compound & symmetry & case & method & V/N [A^3/atom] & observed \\
\hline
SrGa2B2N & I4/mmm & at a pressure of 5 GPa & mBEEF & 13.0 & - \\
TlAgSe & P4/nmm & - & PET-MAD-S 1.6 (machine-learned potential) & 26.2 & TlAgSe (Pnma): volume 25.11 Å³/atom (diffraction) \\
PbIn4P4Se & R3m & - & r²SCAN & 28.0 & - \\
β-diniobium carbide & P-31m & - & optB88-vdW & 14.3 & - \\